Simulation summary

We ran PW91 on a (0 1 0)-oriented cementite-type Pd3P surface (7.4 Å film) and found that its work function is 4.8 eV.
We ran DFT (PBE) on a (1 1 0)-oriented inverse Heusler Mn2CoAl surface (4.0 Å film) and found that its work function is 4.0 eV.
We ran DFT (r2SCAN) on a (1 0 0)-oriented CoNi2Si6 surface in I4/mmm, no. 139 (5.7 Å film) and found that its work function is 5.1 eV.
When SrB6 (Pm-3m) is measured, the work function is 2.67 eV (Richardson constant 0.14 A/cm2K2). When a (3 1 1)-oriented SrB6 surface in Pm-3m, no. 221 (6.3 Å film) is calculated with DFT (PBEsol), the work function is 3.8 eV.
When a (0 0 1)-oriented lacunar spinel GaNb4Se8 surface (15.5 Å film) is calculated with DFT (LDA), the work function is 5.0 eV.
When an atomically thin sheet of 1T-PtSe2 in P-3m1, no. 164 (3 layers) is calculated with DFT (r2SCAN) (remark: doubtful), the work function is 4.8 eV.
When NbSi2 (P6222) is measured, the work function is 4.2 eV. When the (001) surface of C11b NbSi2 in I4/mmm (12.2 Å film) is calculated with DFT (r2SCAN), the work function is 4.2 eV.
When a (0 1 0)-oriented TiNiGe2 surface in Pmn21, no. 31 (11.5 Å film) is calculated with DFT (r2SCAN), the work function is 4.0 eV.
When a (1 0 0)-oriented ordered W0.5Mo0.5 surface in C2/m, no. 12 (13.3 Å film) is calculated with vdW-DF-cx, the work function is 4.4 eV.
As measured, Pd2Si (P-62m) has a work function of 5.1 eV (approximate mid-value of reported values). We ran DFT (PBE) on a (10-10) slab of palladosilicide (Pd2Si) (5.6 Å film) and found that its work function is 4.6 eV.
When a (001) film of AuSn4 (about 10 Å thick) is calculated with DFT (r2SCAN), the work function is 4.5 eV.
We ran RPBE on the (110) surface of Cd2SSe in P4/mmm (8.2 Å film) and found that its work function is 4.9 eV.
We ran revPBE on a (0 0 1)-oriented α-SrSi2 surface (6.6 Å film) and found that its work function is 3.3 eV.
Experiment gives Pb (phase not stated) a work function of 4.25 eV (measured in UHV). We ran DFT (PBEsol) on a (10-10)-oriented hcp Pb surface (14.9 Å film) and found that its work function is 3.8 eV.
Experimentally, Te (P3121) has a work function of 4.95 eV. When a (10-11)-oriented trigonal Te surface in P3121, no. 152 (14.8 Å film) is calculated with revPBE+D3(BJ), the work function is 5.1 eV.
When a (11-20)-oriented Hf3ZrCN3 surface in R3m, no. 160 (8.1 Å film) is calculated with DFT (r2SCAN), the work function is 3.1 eV.
We ran r²SCAN+rVV10 on a sheet of HfTaTe4 in P2/m (2 layers) and found that its work function is 4.6 eV.
We ran DFT (LDA) on a (1 0 0)-oriented Hf2Si surface in I4/mcm, no. 140 (9.7 Å film) and found that its work function is 3.3 eV.
When the (11-20) surface of CoNiSi4 in R-3m (7.5 Å film) is calculated with DFT (PBEsol), the work function is 5.0 eV.
When a (1 1 0)-oriented TiTaGe2Si2 surface in F222, no. 22 (4.2 Å film) is calculated with DFT (r2SCAN), the work function is 3.8 eV.
We ran PBE+D3 on a (10-11)-oriented NaIn2 surface in P6/mmm, no. 191 (13.8 Å film) and found that its work function is 3.4 eV.
In the lab, BaFe2As2 (122-type iron arsenide, I4/mmm) shows a work function of 1.8 eV ((001) face, photoemission spectroscopy). When a (1 0 1)-oriented tetragonal BaFe2As2 surface in I4/mmm, no. 139 (7.6 Å film) is calculated with DFT (r2SCAN) (remark: doubtful), the work function is 3.2 eV.
When a (11-20)-oriented TiTaSi2 surface in R-3m, no. 166 (5.4 Å film) is calculated with optB86b-vdW, the work function is 4.6 eV.
We ran DFT (PBEsol) on a (0 0 1)-oriented CoNiGeSi surface in P21/m, no. 11 (11.7 Å film) and found that its work function is 4.5 eV.